Simulation summary

Task: estimate the r2SCAN+rVV10 and PBEsol+U result for zinc-blende MnTe.
Answer: elastic constant C<sub>11</sub> 52.3 GPa, elastic constant C<sub>12</sub> 37.4 GPa and elastic constant C<sub>44</sub> 15.5 GPa
When MnTe (F-43m) is measured, the C11 is 50 GPa (film, Brillouin light scattering), the C12 is 31 GPa (film, Brillouin light scattering) and the C44 is 14.7 GPa (film, Brillouin light scattering).

Q: What does r2SCAN+rVV10 and r2SCAN give for BaSr<sub>3</sub>Bi<sub>2</sub>O (space group I4mm, #107)?
A: The elastic constant C<sub>11</sub> is 81.6 GPa, the elastic constant C<sub>12</sub> is 24.5 GPa, the elastic constant C<sub>13</sub> is 20.9 GPa, the elastic constant C<sub>33</sub> is 56.0 GPa, the elastic constant C<sub>44</sub> is 21.1 GPa and the elastic constant C<sub>66</sub> is 38.2 GPa.

Task: estimate the r2SCAN meta-GGA result for Mg<sub>2</sub>ZnSeS<sub>2</sub> (space group Cmc2<sub>1</sub>, #36).
Answer: elastic constant C<sub>11</sub> 93.9 GPa, elastic constant C<sub>12</sub> 48.8 GPa, elastic constant C<sub>13</sub> 40.6 GPa, elastic constant C<sub>22</sub> 94.3 GPa, elastic constant C<sub>23</sub> 42.2 GPa and elastic constant C<sub>33</sub> 102 GPa

Q: What does r2SCAN meta-GGA give for SrSiTeO<sub>6</sub> (space group P312, #149)?
A: The elastic constant C<sub>11</sub> is 293 GPa, the elastic constant C<sub>12</sub> is 116 GPa, the elastic constant C<sub>13</sub> is 57.4 GPa, the elastic constant C<sub>33</sub> is 145 GPa, the elastic constant C<sub>44</sub> is 48.0 GPa and the elastic constant C<sub>15</sub> is -22.1 GPa.

Task: estimate the r2SCAN meta-GGA result for SrCa<sub>3</sub>Ge<sub>2</sub> (space group Pmc2<sub>1</sub>, #26).
Answer: elastic constant C<sub>11</sub> 72.0 GPa, elastic constant C<sub>12</sub> 30.2 GPa, elastic constant C<sub>13</sub> 19.1 GPa, elastic constant C<sub>22</sub> 65.9 GPa, elastic constant C<sub>23</sub> 20.8 GPa and elastic constant C<sub>33</sub> 60.4 GPa

Task: estimate the r2SCAN+U and HSE06 result for Ca2Cr2O5 (space group Ima2).
Answer: elastic constant C<sub>11</sub> 260 GPa, elastic constant C<sub>12</sub> 106 GPa, elastic constant C<sub>13</sub> 80.1 GPa, elastic constant C<sub>22</sub> 237 GPa, elastic constant C<sub>23</sub> 91.8 GPa and elastic constant C<sub>33</sub> 215 GPa

Q: What does r2SCAN meta-GGA give for Sn<sub>2</sub>IF<sub>3</sub> (space group C222<sub>1</sub>, #20)?
A: The elastic constant C<sub>11</sub> is 20.4 GPa, the elastic constant C<sub>12</sub> is 6.6 GPa, the elastic constant C<sub>13</sub> is 8.8 GPa, the elastic constant C<sub>22</sub> is 18.1 GPa, the elastic constant C<sub>23</sub> is 12.8 GPa and the elastic constant C<sub>33</sub> is 31.4 GPa.

Task: estimate the r2SCAN meta-GGA result for CdBeSe<sub>2</sub> (space group Pna2<sub>1</sub>, #33).
Answer: elastic constant C<sub>44</sub> 26.8 GPa, elastic constant C<sub>55</sub> 23.4 GPa and elastic constant C<sub>66</sub> 30.3 GPa

Task: estimate the r2SCAN+rVV10 and r2SCAN result for Cd<sub>2</sub>Zn<sub>2</sub>TeSe<sub>3</sub> (space group C2, #5).
Answer: elastic constant C<sub>44</sub> 28.3 GPa, elastic constant C<sub>55</sub> 17.8 GPa, elastic constant C<sub>66</sub> 28.6 GPa, elastic constant C<sub>15</sub> -8.7 GPa, elastic constant C<sub>25</sub> 0.2 GPa and elastic constant C<sub>35</sub> 7.4 GPa

Q: What does r2SCAN+rVV10 and HSE06 give for RbVP<sub>2</sub>S<sub>7</sub> (space group C2, #5)?
A: The elastic constant C<sub>11</sub> is 82.1 GPa, the elastic constant C<sub>12</sub> is 15.9 GPa, the elastic constant C<sub>13</sub> is 11.5 GPa, the elastic constant C<sub>22</sub> is 53.5 GPa, the elastic constant C<sub>23</sub> is 7.8 GPa and the elastic constant C<sub>33</sub> is 29.4 GPa.

Task: estimate the r2SCAN meta-GGA result for CaSi7N10 (space group Pc).
Answer: elastic constant C<sub>46</sub> -9.0 GPa

Task: estimate the r2SCAN meta-GGA result for Ta<sub>2</sub>O<sub>5</sub> (space group Cm, #8).
Answer: elastic constant C<sub>11</sub> 298 GPa, elastic constant C<sub>12</sub> 106 GPa, elastic constant C<sub>13</sub> 82.2 GPa, elastic constant C<sub>22</sub> 257 GPa, elastic constant C<sub>23</sub> 66.5 GPa and elastic constant C<sub>33</sub> 291 GPa

Task: estimate the r2SCAN meta-GGA result for Mg2InNbN4 (space group Pmn21).
Answer: elastic constant C<sub>11</sub> 233 GPa, elastic constant C<sub>12</sub> 109 GPa, elastic constant C<sub>13</sub> 101 GPa, elastic constant C<sub>22</sub> 217 GPa, elastic constant C<sub>23</sub> 92.5 GPa and elastic constant C<sub>33</sub> 181 GPa

Task: estimate the r2SCAN+U and HSE06 result for Mn<sub>2</sub>CrTaO<sub>6</sub> (space group R3, #146).
Answer: elastic constant C<sub>11</sub> 343 GPa, elastic constant C<sub>12</sub> 156 GPa, elastic constant C<sub>13</sub> 140 GPa, elastic constant C<sub>33</sub> 263 GPa, elastic constant C<sub>44</sub> 102 GPa and elastic constant C<sub>14</sub> -13.0 GPa

Q: What does r2SCAN meta-GGA give for CaAlSiN<sub>3</sub> (space group P2<sub>1</sub>, #4)?
A: The elastic constant C<sub>11</sub> is 313 GPa, the elastic constant C<sub>12</sub> is 107 GPa, the elastic constant C<sub>13</sub> is 128 GPa, the elastic constant C<sub>22</sub> is 355 GPa, the elastic constant C<sub>23</sub> is 76.2 GPa and the elastic constant C<sub>33</sub> is 352 GPa.

Task: estimate the r2SCAN meta-GGA result for AgAlSeS (space group Cc).
Answer: elastic constant C<sub>44</sub> 23.7 GPa, elastic constant C<sub>55</sub> 23.7 GPa, elastic constant C<sub>66</sub> 14.5 GPa, elastic constant C<sub>15</sub> -4.8 GPa, elastic constant C<sub>25</sub> 1.0 GPa and elastic constant C<sub>35</sub> -2.8 GPa